Within HSE06, InMgAsTe [P3m1, #156] is found to have a calculated Eg^dir of 0.95 eV and a calculated E_gap with SO coupling of 0.77 eV.

SnAu₂BaSe₄ [C222₁, #20] was studied in HSE06, where its calculated Eg^dir equals 1.55 eV and its calculated E_gap with SO coupling equals 1.48 eV.

Within HSE06, TiCu₂RaS₄ [P222₁, #17] is found to have a calculated Eg^dir of 2.60 eV and a calculated E_gap with SO coupling of 2.31 eV.

Experimentally, GeSe (orthorhombic layered, Pnma) has a smallest direct gap of 1.21 eV (300 K, photoreflectance). Within HSE06, GeSe [Pnma] is found to have a calculated Eg^dir of 0.46 eV.